Computed values

hexagonal La<sub>3</sub>AgSiS<sub>7</sub> (P6<sub>3</sub>) was studied in DFT-PBEsol, where its average volume per atom equals 22 Å3/atom. Experimentally, it has a volume of 22.67 Å³/atom (293 K, diffraction).

CsSnI<sub>2</sub>Br perovskite (P4/mmm) was studied in DFT-r2SCAN, where its average volume per atom equals 46 Å3/atom.

KY2CuS4 (Cmcm) was studied in r2SCAN+D3(BJ)-ATM, where its average volume per atom equals 22 Å3/atom. Measurements on it find a volume of 22.50 Å³/atom (diffraction).

Within DFT-PBEsol, Al4PSbAs2 (Pm) is found to have an average volume per atom of 24 Å3/atom.